DFT results

When In3GaAl4Sb8 (Pm) is calculated with DFT-r2SCAN, the V/N is 31.5 A^3/atom.

We ran r2SCAN+D3(BJ) on Si substituting for S (site 3 of 3) in HfS3 (P21/m) (1 in 24) and found that its a-axis lattice constant is 5.111 Å, its unit cell dimension b is 3.592 Å, its lattice parameter c is 8.988 Å, its ⟨dNN⟩ (dopant site, 4-fold coordination) is 2.776 Å and its per-atom volume change ΔV/V0 is 0.539 %.

When a thin (11-20)-oriented layer of SrPtAs (~11 Å thick, indexed on the ordered crystal's axes, outermost Sr replaced by Ca) is calculated with DFT-r2SCAN, the N(E) within ~0.2 eV of EF is 0.469 states/eV per atom.

When monoclinic Ba2SiO4 (P2_1/m) is calculated with DFT-HSE06, the V/N is 18.1 A^3/atom. Experimentally, Ba2SiO4 (Pnma) has a volume of 15.84 Å³/atom (diffraction).

We ran vdW-DF-cx on neutral W_i in orthorhombic W2TiMoSe8 (Pmm2) (supercell size: 24 atoms) (remark: doubtful: the cells may differ in a second way, such as a distortion that only some of them made, so their differences needn't come from the stated change) and found that its N(E) within ~0.4 eV of EF is 0.405 states/eV per atom.

We ran DFT (LDA) on orthorhombic YNi2Zn(001) surface (Pmma) (film 6.5 angstroms in thickness) and found that its work function is 3.68 eV.

When Ag_Cu (site 4 of 5) in orthorhombic SrMgCu10 (Pmmm) (sublattice concentration 1/40) is calculated with DFT-PBEsol, the N(E) within ~0.4 eV of EF is 0.351 states/eV per atom.

When Sc_Fe in rhombohedral BiFeO3 (R3c) (sublattice concentration 1/8) is calculated with DFT-r2SCAN, the a-axis lattice constant is 5.602 Å, the lattice parameter c is 13.96 Å, the ⟨dNN⟩ (dopant site, 6-fold coordination) is 2.099 Å and the per-atom volume change ΔV/V0 is 1.516 %.

We ran DFT-r2SCAN on rhombohedral In2Ga3AsSb4(11-20) surface (R3m) (film 4.4 angstroms in thickness) and found that its E_vac − E_CBM is 3.76 eV.

When tetragonal Sc4AuGa3(110) surface (P4/mmm) (film 7.1 angstroms in thickness) is calculated with DFT-r2SCAN (remark: doubtful), the N(E) within ~0.2 eV of EF is 0.856 states/eV per atom.

We ran DFT-r2SCAN on a neutral Te vacancy (next to 3 Cr) in InCr3VTe8 (R3m) (26-atom cell, from the pure elements) and found that its formation energy is 1.70 eV.

When Lu_Ti in 1T-TiS2 (sublattice concentration 1/9) is calculated with MS1 (remark: doubtful: it includes the strain energy of another functional's geometry), the substitution energy is 0.10 eV.

We ran DFT-HSE06 on trigonal ordered NaSe0.25S0.75 (P3m1) and found that its V/N is 23.0 A^3/atom.

We ran DFT (LDA) on Bi_Sn (next to 3 Ge and 1 Si) in monoclinic Sn2Ge7Si3 (Cm) (sublattice concentration 1/6) (remark: doubtful: it includes the strain energy of another functional's geometry) and found that its substitution energy is 0.92 eV.

When Pt5Ag6 (C2/m) is calculated with r2SCAN+SOC (remark: doubtful: it includes the strain energy of another functional's geometry), the formation enthalpy is -0.02 eV/atom.

When trigonal Sc2In3Ga3N8 (P3m1) is calculated with DFT-HSE06, the theoretical max. energy gap near EF is 1.643 eV and the theoretical energy gap between occupied and unoccupied states is 1.643 eV.